Computed values

Compound	Symmetry	Case	Theory	Result	experimental value
CaNiIn$_{2}$O$_{5}$	Pmc2$_{1}$	-	r2SCAN+U	density 6.28 g/cm³; ΔE vs. competing phases 41 meV/atom	-
LaMoN$_{3}$	C2/c	-	PBEsol	modulus of rigidity 36 GPa; tensile modulus 95 GPa	-
CrP$_{2}$O$_{6}$	I4/mmm	-	r2SCAN+U+rVV10	magnetic moment per atom 0.00 μB per atom	-
indium (In)	P6/mmm	non-spin-polarized	r²SCAN	V/N 27.1 Å³/atom	In (I4/mmm): volume 25.49 Å³/atom (diffraction)